{"compound": "(001) Sc₃Se₂S surface", "space_group": "Immm", "system": "11.4 Å thick", "method": "LDA", "theoretical VBM–CBM gap [eV]": 0.00}
{"compound": "MgHfZrAg", "space_group": "P4mm", "method": "PBEsol", "theoretical VBM–CBM gap [eV]": 0.00}
{"compound": "Sc₂AlN₃", "system": "film, in (100) orientation,, film thickness ~11 Å, {211}-oriented with respect to the parent cubic axes", "method": "EV93", "theoretical VBM–CBM gap [eV]": 0.00}
{"compound": "Ga₃P₂Sb", "space_group": "Cm", "method": "evGW0@r2SCAN", "theoretical VBM–CBM gap [eV]": 1.01, "expt.": "Ga3P2Sb (alloy, F-43m): band gap = 1.7 eV (film, spectroscopic ellipsometry)"}
{"compound": "(111) vacancy-ordered double perovskite cesium zirconium chloride surface", "system": "12.0 Å thick", "method": "HSE06", "theoretical VBM–CBM gap [eV]": 5.18, "expt.": "Cs2ZrCl6 (Fm-3m): optical gap = 4.77 eV (nanostructure, UV-visible absorption onset)"}
{"compound": "(112̄0) β-diniobium carbide surface", "space_group": "P3̄1m", "system": "10.8 Å thick", "method": "r2SCAN+SOC", "theoretical VBM–CBM gap [eV]": 0.00, "expt.": "bulk NbC0.5 (alloy, orthorhombic): band gap = 0 eV (a metal, no gap)"}
{"compound": "Ti2Mo5", "space_group": "R-3m", "method": "HSE06", "theoretical VBM–CBM gap [eV]": 0.00}
{"compound": "CsRb₃C₄O₄", "space_group": "Amm2", "method": "revTPSS", "theoretical VBM–CBM gap [eV]": 2.42}
{"compound": "La2Pt2In", "space_group": "P4/mbm", "method": "HSE06", "theoretical VBM–CBM gap [eV]": 0.00}
{"compound": "(101̄0) Hf₆PtP₂ surface", "space_group": "P6̄2m", "system": "6.3 Å thick", "method": "MS-B86bl", "theoretical VBM–CBM gap [eV]": 0.00}
{"compound": "α-cristobalite GeO2", "space_group": "P41212", "system": "(100) surface, 7.5 Å film", "method": "TM", "theoretical VBM–CBM gap [eV]": 3.23, "expt.": "bulk GeO2 (rutile, P42/mnm): band gap = 4.68 eV (10 K, optical absorption)"}
{"compound": "TaW₆", "system": "film, in (101̄0) orientation,, t_film ≈ 10 Å, surface ∥ parent {541}_cubic, outermost W → Re", "method": "HSE06", "theoretical VBM–CBM gap [eV]": 0.00}
{"compound": "(110) HfAuIn surface", "space_group": "I4/mmm", "system": "7.2 Å thick", "method": "HSE12", "theoretical VBM–CBM gap [eV]": 0.00}
{"compound": "(112̄0) RbFeO₆I surface", "space_group": "P312", "system": "5.0 Å thick", "method": "vdW-DF-cx", "theoretical VBM–CBM gap [eV]": 0.39}
{"compound": "CoInAgCu₂", "space_group": "Cmcm", "method": "TM", "theoretical VBM–CBM gap [eV]": 0.00}
{"compound": "SnWMoS₆", "space_group": "Cm", "system": "two-dimensional crystal, 2-layer stack", "method": "HSE06+D3", "theoretical VBM–CBM gap [eV]": 1.05}